Relaxed structures from a DFT study of interstitial As in Bi2Te3 (R-3m)

They can include metastable forms and reference structures, such as a clean host or a free molecule. Learned potentials proposed many of the starting structures, and made any amorphous part.

A periodic cell (AsBi20Te30, net moment 1 μB), relaxed in HSE06:
51
Lattice="-10.9873 3.8061 0 -2.1975 6.3435 -10.4599 -2.1975 -8.8809 -10.4599" pbc="T T T"
Bi -13.143 -0.002 -18.893
Bi -8.752 -0.018 -18.869
Te -10.971 -1.33 -17.137
Te -6.575 -1.303 -17.126
Te -13.178 2.498 -17.142
Te -8.737 -2.527 -14.272
Te -4.338 -2.487 -14.25
Te -10.972 1.323 -14.275
Te -6.592 1.323 -14.292
Te -13.191 5.159 -14.257
Te -13.097 -2.465 -14.185
Bi -6.55 -3.785 -12.552
Bi -8.782 0.021 -12.564
Bi -10.976 3.848 -12.57
Bi -10.907 -3.792 -12.462
Bi -4.396 0.039 -12.542
Bi -13.131 0.071 -12.483
Bi -6.611 3.785 -12.549
Bi -13.163 7.577 -12.42
Te -4.531 2.59 -10.554
Te -8.722 -5.088 -10.453
Te -4.367 -5.065 -10.456
Te -10.981 -1.28 -10.491
Te -6.605 -1.269 -10.507
Te -2.239 -1.216 -10.468
Te -8.864 2.525 -10.544
Te -6.546 6.372 -10.46
Te -13.13 -5.049 -10.442
Te -10.948 6.309 -10.413
Bi -11.005 1.138 -8.567
Bi -6.667 1.248 -8.494
Bi -2.185 -6.355 -8.392
Bi -8.762 -2.593 -8.425
Bi -4.407 -2.54 -8.445
Bi -2.324 1.322 -8.447
Bi -8.669 5.096 -8.437
Bi -4.376 5.119 -8.438
Te -8.845 -0.069 -6.767
Te -4.548 0.004 -6.767
Te -6.605 -3.843 -6.686
Te -2.229 -3.806 -6.706
Te -6.512 3.757 -6.733
Te -2.241 3.876 -6.747
Te -10.275 3.285 -6.545
As -1.353 0.853 -5.925
Te -6.625 -1.193 -3.818
Te -4.332 2.553 -3.765
Te -2.139 -1.271 -3.688
Te -8.699 2.554 -3.595
Bi -6.536 1.244 -2.004
Bi -2.137 1.316 -2.025

A periodic cell (AsBi20Te30, net moment 1 μB), relaxed in DD-RSH-CAM:
51
Lattice="-10.9873 3.8061 0 -2.1975 6.3435 -10.4599 -2.1975 -8.8809 -10.4599" pbc="T T T"
Bi -13.138 -0.004 -18.882
Bi -8.75 -0.025 -18.857
Te -10.972 -1.336 -17.105
Te -6.575 -1.313 -17.094
Te -13.178 2.494 -17.112
Te -8.735 -2.522 -14.3
Te -4.334 -2.479 -14.28
Te -10.968 1.329 -14.308
Te -6.591 1.33 -14.32
Te -13.188 5.166 -14.293
Te -13.096 -2.468 -14.221
Bi -6.546 -3.781 -12.56
Bi -8.782 0.021 -12.573
Bi -4.396 0.045 -12.557
Bi -6.617 3.789 -12.563
Bi -10.978 3.85 -12.587
Bi -10.903 -3.788 -12.467
Bi -13.127 0.07 -12.5
Bi -13.159 7.579 -12.429
Te -8.716 -5.086 -10.452
Te -4.365 -5.066 -10.459
Te -10.984 -1.277 -10.489
Te -6.606 -1.266 -10.51
Te -2.239 -1.218 -10.476
Te -8.868 2.526 -10.545
Te -4.525 2.589 -10.549
Te -6.544 6.368 -10.455
Te -13.129 -5.053 -10.439
Te -10.944 6.309 -10.414
Bi -11.017 1.141 -8.562
Bi -6.671 1.25 -8.486
Bi -2.321 1.307 -8.461
Bi -2.186 -6.36 -8.38
Bi -8.765 -2.589 -8.414
Bi -4.414 -2.544 -8.436
Bi -8.678 5.093 -8.423
Bi -4.376 5.109 -8.422
Te -6.607 -3.85 -6.659
Te -2.233 -3.811 -6.678
Te -8.853 -0.065 -6.74
Te -4.545 -0.004 -6.748
Te -6.515 3.747 -6.698
Te -2.23 3.865 -6.722
Te -10.295 3.284 -6.518
As -1.379 0.868 -5.899
Te -6.617 -1.187 -3.848
Te -4.324 2.559 -3.791
Te -2.135 -1.265 -3.717
Te -8.69 2.56 -3.616
Bi -6.525 1.248 -2.011
Bi -2.132 1.318 -2.026
